Calculated properties

When Nb4AlSiN2 (P-6m2) is calculated with PET-MAD-S 1.6 (machine-learned potential), the volume is 14 A^3/atom.
We ran HSE06 hybrid DFT on LaPdIn2Si (Imm2) and found that its lowest q = 0 optical phonon frequency ν_opt (minus sign if imaginary) is 38.89 cm⁻¹.
We ran PET-OMAD-S (machine-learned potential) on A15 Nb3Os and found that its volume is 17 A^3/atom. Experimentally, Nb3Os (Pm-3n) has a volume of 16.93 Å³/atom (diffraction).
We ran SevenNet-l3i5 (machine-learned potential) on K4Na2AsBi (P-6m2) (remark: without LO-TO splitting) and found that its highest optical phonon frequency at Γ is 161 cm⁻¹.
We ran DFT-LDA on Ti3Bi2 (R-3m) and found that its volume is 20 A^3/atom.
When GaAl4Sb5 (I-4m2) is calculated with MACE-MPA-0 (machine-learned potential), the bulk modulus B is 53 GPa.
When RuCuZn2 (P4/mmm) is calculated with DFT-LDA (remark: without LO-TO splitting), the highest optical phonon frequency at Γ is 286 cm⁻¹.
When Sr2LaCu (P4mm) is calculated with HSE06 hybrid DFT, the enthalpy of formation is 0.0 eV/atom.
When NbRh3 (Pm-3m) is calculated with PET-OMat-S (machine-learned potential), the volume is 15 A^3/atom. Experimentally, it has a volume of 14.34 Å³/atom (diffraction).
We ran HSEsol+SOC on Zr3TiN (Pm-3m) (remark: without LO-TO splitting) and found that its highest optical phonon frequency at Γ is 543 cm⁻¹.
We ran r2SCAN meta-GGA on BaSr3Mg2P4 (Cm) and found that its enthalpy of formation is -1.2 eV/atom.
When V5Fe (Cmmm) is calculated with DFT (PBEsol), the bulk modulus B is 219 GPa.